| formula | space group | experimental value | method | cell volume per atom [Å³ per atom] |
|---|---|---|---|---|
| PbIn₁₅Te₈S₁₆ | Cm | - | HSEsol | 31.7 |
| Bi₂MgTiO₆ | R3 | - | r2SCAN meta-GGA | 12.6 |
| Ti₈O₁₅ | C2/m | Ti8O15 (P-1): volume 10.52 Å³/atom (diffraction) | r2SCAN meta-GGA | 11.2 |
| Ni4Al3Ge | Im-3m | - | DFT-LDA | 11.4 |
| 2H-MoTe₂ | - | volume 24.96 Å³/atom (diffraction) | r²SCAN+D4 | 25.9 |
| Ti₄Ge₃ | I-43d | - | DFT (PBEsol) | 15.9 |
| Ca₁₆CeSi₇O₃₂ | Pm | - | PBE0 | 14.1 |
| Cs4Rb2MgV2O8Te | P-3m1 | - | r2SCAN meta-GGA | 26.4 |